First-principles data

DFT (r2SCAN) run on CaSb in P6₃/mmc finished: B_0 = 38 GPa
DFT (r2SCAN) run on Sc4Cu2O in I4/mmm finished: B_0 = 97 GPa
DFT (r2SCAN) run on Sn₂GeN₄ in Fd-3m finished: B_0 = 203 GPa
DFT (r2SCAN) run on YRe4Si2 in Cmmm finished: B_0 = 193 GPa
DFT (r2SCAN) run on A15 Mo3Si in Pm-3n finished: B_0 = 265 GPa
DFT (r2SCAN) run on Ta₂TiY₂PbO₁₂ in P2₁ finished: B_0 = 153 GPa
DFT (r2SCAN) run on BeTi₇B₈C₂ in P-3m1 finished: B_0 = 194 GPa
r2SCAN+rVV10 run on Ti₆Sc₅B₁₀C₆ in P-3m1 finished: B_0 = 222 GPa
DFT (r2SCAN) run on Ta4NiAs in I422 finished: B_0 = 232 GPa
DFT (r2SCAN) run on CuBeAlSi2S7 in P31 finished: B_0 = 45 GPa
DFT (r2SCAN) run on Zr₅Te₄ in I4/m finished: B_0 = 72 GPa
DFT (r2SCAN) run on niobium(III) nitride (NbN) in P-6m2 finished: B_0 = 333 GPa; vs observed: NbN (hexagonal epsilon-NbN, P63/mmc): bulk modulus 373.3 GPa (ceramic, 300 K, ultrasonic interferometry)
DFT (r2SCAN) run on Ga₂Li₃BTe₂S₄ in I-42d finished: B_0 = 46 GPa
r2SCAN+rVV10 run on Ga₇InHg₄O₁₆ in R-3m finished: B_0 = 175 GPa
DFT (r2SCAN) run on Hf₂InBiO₈ in P2 finished: B_0 = 170 GPa
DFT (r2SCAN) run on CoTa₆B₂ in P-62m finished: B_0 = 239 GPa
DFT (r2SCAN) run on SrHfO3 in Pnma finished: B_0 = 167 GPa
DFT (r2SCAN) run on Zr2Ta2GaB6 in P3m1 finished: B_0 = 225 GPa
DFT (r2SCAN) run on CoFeHf₂Sb₂ in P-4m2 finished: B_0 = 139 GPa
DFT (r2SCAN) run on CoRe₂Ta₃Si₂B in P-62m finished: B_0 = 267 GPa
DFT (r2SCAN) run on Ti₂Zr₂ZnCa₃O₁₂ in P4₂/n finished: B_0 = 186 GPa
DFT (r2SCAN) run on TaVCr in Imma finished: B_0 = 235 GPa
DFT (r2SCAN) run on Al₅Ni₃Ta₃Hf in Cm finished: B_0 = 179 GPa
DFT (r2SCAN) run on WZrSi in Pnma finished: B_0 = 200 GPa
DFT (r2SCAN) run on calcium hafnium oxide (CaHfO₃) in R3c finished: B_0 = 165 GPa
DFT (r2SCAN) run on Nb6AuIn in P4/mmm finished: B_0 = 165 GPa